| compound | space group | theory | volume [Å³ per atom] | experimental value |
|---|---|---|---|---|
| tetragonal GaNiZr₄ | P4/mcc | MACE-MPA-0 (machine-learned potential) | 19.6 | - |
| orthorhombic NbPTi₂ | Cmcm | MACE-MPA-0 (machine-learned potential) | 15.5 | - |
| tetragonal Ge₂LaPdSi | I4mm | r²SCAN | 19.6 | - |
| cubic CaO₄Y₂ | Fd3̄m | SevenNet-0 (machine-learned potential) | 16.2 | - |
| monoclinic CsF₆LaRb₂ | C2/m | PBEsol | 23.9 | - |
| rhombohedral tantalum disulfide | R3̄m | r²SCAN+D3(BJ) | 19.8 | TaS2 (Fmm2): volume 35.06 Å³/atom (diffraction) |
| orthorhombic O₃PbRb₂ | Pnma | r²SCAN | 20.4 | volume 20.16 Å³/atom (diffraction) |
| tetragonal CaGeIr₂Ti | I4̄m2 | r²SCAN | 18.5 | - |
| CsSnBi | P63mc | PET-OMat-S (machine-learned potential) | 45.6 | - |
| Sr2Bi2O5 | Pnma | r²SCAN | 19.0 | - |
| hexagonal Cu₂GePd₆ | P6̄2m | r²SCAN | 14.2 | - |
| tetragonal Al₃NiRu₂ | P4/mmm | r²SCAN | 12.8 | - |